Calculated properties

Task: estimate the DFT (r2SCAN) result for hexagonal Co₁₃Ti₃ (#187) (at 8 GPa) (remark: doubtful).
Answer: density of states within about 0.4 eV of the Fermi energy 0.732 states/eV per atom, electron spin polarization in an energy window around EF -69.77 % and maximum site-projected spin moment 1.898 μB

Q: What does DFT (r2SCAN) give for trigonal SnMgCa₂BaSiO₈ (#143)?
A: The E_f is -2.88 eV/atom.

Task: estimate the DFT-PBEsol result for AlMoCo10 (R-3).
Answer: E_f -0.04 eV/atom

Q: What does DFT-PBEsol give for CaInCl3 (R3m)?
A: The modulus of rigidity (Hill average) is 9.65 GPa, the modulus of elasticity (Hill average) is 25.23 GPa, the single-crystal elastic constant C11 is 36.29 GPa, the single-crystal elastic constant C12 is 15.37 GPa and the single-crystal elastic constant C13 is 16.72 GPa.

Task: estimate the vdW-DF2 result for tetragonal NiZnN (#123) (remark: doubtful: the average over energy may be far from the value at the Fermi level itself, and can even change the other way).
Answer: density of states within about 0.2 eV of the Fermi energy 0.861 states/eV per atom

Task: estimate the PBEsol+DMFT result for monoclinic Ni₃Cu₃Co₂ (#6).
Answer: calculated band gap 0.00 eV

Task: estimate the DFT-PBEsol result for monoclinic Al₂GaIn₃Sb₆ (#8) (Cm ordering, 50% unlike pairs).
Answer: E_f -0.08 eV/atom

Q: What does HSE06+D3 give for triclinic C₂H₄FNS (#2) (at 2 GPa)?
A: The relative volume change is -13.18 %.

Q: What does LDA+SOC give for Rn (Im-3m) (at 3 GPa)?
A: The calculated minimum direct energy gap is 3.151 eV.

Task: estimate the MACE-MPA-0 (machine-learned potential) result for trigonal plutonium(III) oxysulfide (#164).
Answer: volume per atom 17.4 Å3/atom
Experiment gives Pu2O2S (P-3m1) a volume of 18.13 Å³/atom (diffraction).

Task: estimate the mBJ result for Ga2Al3AsSb4 (Cm) (-1% uniaxial strain along [010]) (remark: doubtful).
Answer: electron effective mass 0.19 m0

Task: estimate the rev-vdW-DF2 result for hexagonal W₃TaSe₈ (#187) (uniaxially strained by -1% along [11-20]).
Answer: density of states within about 0.4 eV of the Fermi energy 0.233 states/eV per atom, strain energy Es 1.178 meV per atom and uniaxial tensile stress (negative in compression) -1.732 GPa

Task: estimate the DFT (r2SCAN) result for tetragonal ZnAu₆Sc (#123).
Answer: E_f -0.33 eV/atom

Task: estimate the WC result for chalcopyrite-type CuPN₂ (uniaxially strained by -1.6% along [001]).
Answer: electron effective mass 0.40 m0

Task: estimate the hybrid DFT (HSE06) result for MgLaNi2Ga2 (P-3m1).
Answer: calculated band gap 0.00 eV

Task: estimate the TM result for CsAlAsH (P3m1) (+1.6% biaxial strain in the (0001) plane).
Answer: electron effective mass 0.20 m0

Task: estimate the DFT-PBEsol result for orthorhombic Al₄CoLa (#63).
Answer: density of states within about 0.4 eV of the Fermi energy 0.461 states/eV per atom

Q: What does DFT-PBEsol give for tetragonal Mo₃Ta₄ (#139)?
A: The single-crystal elastic constant C33 is 379.3 GPa, the single-crystal elastic constant C44 is 57.16 GPa, the isotropic Poisson ratio (VRH) is 0.360, the longitudinal acoustic velocity (polycrystalline average) is 4.831 km/s, the polycrystalline transverse sound velocity is 2.260 km/s and the Debye temperature from elastic constants is 297.6 K.

Task: estimate the r2SCAN+rVV10 result for Pb2CdCl6 (P-31m).
Answer: calculated minimum direct energy gap 3.533 eV

Q: What does DFT (r2SCAN) give for In2PAs (P-4m2)?
A: The calculated minimum direct energy gap is 0.520 eV.

Q: What does DFT-PBEsol give for trigonal Zn₅Pb₃S₆Te₂ (#156)?
A: The volume per atom is 26.1 Å3/atom.

Q: What does HSE06+D3 give for monoclinic C₆H₂Cl₂O₄ (#14) (-1% equibiaxial strain in (001))?
A: The lattice parameter along the a axis is 7.550 Å, the unit cell dimension b is 5.391 Å, the cell parameter along the c axis is 10.45 Å, the ρ is 1.964 g/cm^3, the ⟨dNN⟩ is 1.255 Å and the shortest C nearest-neighbour distance is 1.225 Å.
Measurements on C6H2Cl2O4 (P21/c) find a = 7.534 Å (single crystal, 100 K, single-crystal X-ray diffraction, on the paper's own axes).

Q: What does hybrid DFT (HSE06) give for monoclinic SnY₄SbS₂ (#10)?
A: The E_f is -1.62 eV/atom.

Q: What does DFT (r2SCAN) give for orthorhombic TiSi₃C₄ (#38)?
A: The modulus of rigidity (Hill average) is 126.7 GPa, the modulus of elasticity (Hill average) is 315.5 GPa, the isotropic Poisson ratio (VRH) is 0.245, the longitudinal acoustic velocity (polycrystalline average) is 10.52 km/s and the polycrystalline transverse sound velocity is 6.112 km/s.